DFT results

LaLuAl2O6 (R3, No. 146) was studied in DFT (PBE), where its volume equals 11 Å³/atom.
ordered Sn0.25Ge0.75 (P-4m2, No. 115) (biaxially strained by -1% in the (100) plane) was studied in optB88-vdW, where its volume equals 27 Å³/atom.
Within DFT (PBEsol), Lu3AsSe3 (R3m) is found to have a volume of 23 Å³/atom.
When unstrained MoN (P63mc) is measured, the volume is 10.01 Å³/atom (diffraction). Within MACE-MPA-0 (machine-learned potential), delta3-MoN (biaxially strained by -1% in the (0001) plane) (remark: doubtful) is found to have a volume of 10 Å³/atom.
Within DFT (r2SCAN), Nb2WCN2 (Pm, No. 6) is found to have a volume of 11 Å³/atom.
In2GeSiO7 (Cm) (+1.2% biaxial strain in the (001) plane) was studied in SevenNet-0 (machine-learned potential), where its volume equals 13 Å³/atom.
In experiments on LaGaO3 (R-3c), the volume is 11.91 Å³/atom (diffraction). rhombohedral LaGaO3 (R-3c, No. 167) was studied in DFT (PBE), where its volume equals 12 Å³/atom.
SnHgS2 (P-4m2, No. 115) was studied in DFT (PBEsol), where its volume equals 29 Å³/atom.
In the lab, Li8GeO6 (P63cm) shows a volume of 9.37 Å³/atom (diffraction). Li8GeO6 (P6_3cm, No. 185) was studied in PET-OMAD-S (machine-learned potential), where its volume equals 9 Å³/atom.
Within DFT (PBE), Sb2Al2P3As (Amm2) is found to have a volume of 26 Å³/atom.
Within DFT (PBE), ordered GeS0.5Se0.5 (R-3m, No. 166) is found to have a volume of 21 Å³/atom.
Within DFT (LDA), SnSi7 (P-43m) is found to have a volume of 21 Å³/atom.
Measurements on RhTe2 (Pa-3) find a volume of 22.27 Å³/atom (diffraction). pyrite-type RhTe2 was studied in DFT (PBEsol), where its volume equals 22 Å³/atom.
L12 Fe3Ni (Pm-3m) (-1% uniaxial strain along [001]) was studied in DFT (PBEsol), where its volume equals 11 Å³/atom.
Within MACE-MPA-0 (machine-learned potential), Ga5As4Sb (R3m) (-3% biaxial strain in the (10-10) plane) is found to have a volume of 24 Å³/atom.
Sn3PbSeS3 (Immm, No. 71) was studied in DFT (PBEsol), where its volume equals 25 Å³/atom.
Nb2Ti2CN3 (Cmmm, No. 65) was studied in PET-MAD-S 1.6 (machine-learned potential), where its volume equals 10 Å³/atom.
ScInAlN3 (C2/m, No. 12) was studied in PET-OMat-S+D3(BJ) (machine-learned potential), where its volume equals 11 Å³/atom.
GaP2N3 (Cmcm, No. 63) was studied in rev-vdW-DF2, where its volume equals 11 Å³/atom.
Experiment gives MoP (P-6m2) a volume of 14.35 Å³/atom (diffraction). Within DFT (r2SCAN), MoP (P-6m2) is found to have a volume of 14 Å³/atom.
Within r2SCAN+D3(BJ)-ATM, NaLaZr2O6 (Fm-3m) is found to have a volume of 14 Å³/atom.
ordered HfSn0.25Ge0.25Si0.5O4 (P-4m2, No. 115) was studied in MACE-MPA-0 (machine-learned potential), where its volume equals 12 Å³/atom.
ordered In0.5Ga0.25Al0.25N (Pm, No. 6) (biaxially strained by +3% in the (010) plane) was studied in DFT (r2SCAN), where its volume equals 14 Å³/atom.
Within DFT (PBEsol), ordered Si0.5Ge2.5N4 (Pm, No. 6) (biaxially strained by +0.8% in the (001) plane) is found to have a volume of 12 Å³/atom.